Crystal  Symmetry  Case  measured  Method  Remark  Result
Pb3ZrSn2O9  Pmm2  -  -  SevenNet-l3i5 (machine-learned potential)  -  min. optical phonon freq. at Γ (imag. as negative) -57.89 1/cm
orthorhombic SRO (SrRuO3)  Imma, orthorhombic  -  SrRuO3 (orthorhombic perovskite, Pnma): density = 6518 kg/m³, or 6.518 g/cm³  PBEsol  -  unit-cell parameter a 5.487 Å; lattice parameter b 7.777 Å; lattice parameter c 5.588 Å; ρ 6.593 g/cc; nearest-neighbor distance averaged over all atoms 2.073 Å; minimum nearest-neighbour distance for Ru 1.979 Å
trigonal WTa3Se2Te6  P3m1, trigonal  -  -  rev-vdW-DF2  doubtful  density of states N(E) averaged over approximately E_F ± 0.4 eV 0.602 states/eV per atom
TiMoN2  P-3m1  -  -  RPBE  -  Debye temperature (elastic) 816.9 K
rhombohedral CoPt2Cu2  R3m, rhombohedral  -3% axial strain in the [11-20] direction  -  PBEsol  -  calculated bandgap energy 0.00 eV
trigonal YAlN2  P3m1, trigonal  -  -  PBEsol  -  V/N 14.1 Å³/atom
orthorhombic Hf2WVO8  Cmmm, orthorhombic  biaxially strained by -1% in the (100) plane  -  r2SCAN  -  total magnetic moment per atom 0.25 μB per atom
orthorhombic SnPbGeSi  Pmm2, orthorhombic  biaxially strained by +3% in the (001) plane  -  PW91  -  density of states N(E) averaged over approximately E_F ± 0.4 eV 0.112 states/eV per atom
D022 tantalum trialuminide  -  -  -  PET-MAD-S 1.6 (machine-learned potential)  -  bulk modulus B_0 131 GPa
tetragonal FeCo2PdNi4  P-4m2, tetragonal  -  -  RPBE  -  density of states N(E) averaged over approximately E_F ± 0.2 eV 1.178 states/eV per atom; spin polarization ratio near the Fermi energy -74.82 %; max. atomic spin moment m_s 2.788 Bohr magnetons
Ga2TeSe  -  two-dimensional crystal  -  CHGNet 0.3.0+D3(BJ) (machine-learned potential)  without LO-TO splitting  maximum zone-center phonon frequency (no LO-TO splitting) 212 1/cm
cubic LiInPtSn  F-43m, cubic  -  -  PBEsol  -  bulk modulus B_0 97 GPa
rhombohedral BiSbTe3  R3m, rhombohedral  R3m ordered phase, 50% dissimilar pairs  -  PET-OMat-S+D3(BJ) (machine-learned potential)  -  energy per atom referenced to the P21/m atomic arrangement 0.539 meV/atom
tetragonal In2Ga3Sb5  I-4m2, tetragonal  biaxially strained by +0.8% in the (001) plane  -  PBEsol  -  ε_⊥ (normal to the (001) plane) -0.789 %
tetragonal tantalum diarsenide (TaAs2)  I4/mmm, tetragonal  -  -  LDA  -  density of states N(E) averaged over approximately E_F ± 0.2 eV 0.440 states/eV per atom; average electron speed at the Fermi level 8.983 10⁵ m/s
cobalt diiodide (CoI2)  -  two-dimensional crystal, with the lattice vectors of FeI2  -  PBE  -  calculated bandgap energy 0.00 eV
rhombohedral LuGa2AlO6  R3, rhombohedral  -  -  PBEsol  -  V/N 10.3 Å³/atom
MoS2  -  sheet, -2% biaxial strain in its plane  -  r2SCAN  -  work function φ 5.85 eV
A-type lanthanum(III) oxide  -  -  La2O3 (Ia-3): volume = 18.62 Å³/atom (diffraction)  PBE  -  V/N 16.6 Å³/atom
monoclinic Sb4SeS  Pc, monoclinic  -  -  MACE-MPA-0 (machine-learned potential)  -  V/N 29.1 Å³/atom
cubic perovskite SrTaO3  Pm-3m  -  -  PBEsol  -  min. optical phonon freq. at Γ (imag. as negative) 86.73 1/cm
tetragonal Co4AgCu3  I4/mmm, tetragonal  +1.6% axial strain in the [001] direction  -  LDA  -  density of states N(E) averaged over approximately E_F ± 0.2 eV 1.042 states/eV per atom; spin polarization ratio near the Fermi energy -72.62 %; max. atomic spin moment m_s 1.757 Bohr magnetons
rhombohedral In2Al3N5  R3m, rhombohedral  biaxially strained by +1% in the (0001) plane  -  LDA  -  electron band mass 0.17 m_0
orthorhombic Ti2IrCo2Al  Amm2, orthorhombic  -  -  vdW-DF-cx  -  density of states N(E) averaged over approximately E_F ± 0.2 eV 0.765 states/eV per atom
trigonal Sb3AlN3As  P3m1, trigonal  -  -  PBEsol  doubtful  density of states N(E) averaged over approximately E_F ± 0.2 eV 0.288 states/eV per atom
orthorhombic Ag2CuSn  Pmm2, orthorhombic  -0.5% axial strain in the [001] direction  -  PET-OMat-S (machine-learned potential)  -  E_strain 0.029 meV/atom; σ_uniaxial (tensile > 0) -0.068 GPa
tetragonal Re2CoB2  P4/mbm, tetragonal  -  -  SevenNet-0 (machine-learned potential)  without LO-TO splitting  maximum zone-center phonon frequency (no LO-TO splitting) 589 1/cm
monoclinic In2Ga3AlN6  Cm, monoclinic  biaxially strained by +3% in the (001) plane  -  revTPSS  -  calculated bandgap energy 0.86 eV
rhombohedral silver indium telluride (AgInTe2)  R3m, rhombohedral  (11-20)-plane biaxial strain: +1.6%, cell clamped out of plane  unstrained AgInTe2 (I-42d): band gap = 0.95 eV (300 K, thermal gap)  PBE  -  calculated bandgap energy 0.00 eV
rhombohedral Ag2Ta4O11  R-3c, rhombohedral  -  a = 6.21, c = 36.871 Å  r2SCAN  -  ρ 8.955 g/cc; nearest-neighbor distance averaged over all atoms 2.052 Å; unit-cell parameter a 6.223 Å; lattice parameter c 37.01 Å; mean distance d_avg of the 7 nearest atoms from the Ag site 2.649 Å
rhombohedral NaLi6BiO6  R-3m, rhombohedral  -  -  PBE  -  V/N 10.8 Å³/atom
cubic Fe3NiN  Pm-3m, cubic  -  saturation moment per atom = 1.44 μB  LDA  -  total magnetic moment per atom 1.22 μB per atom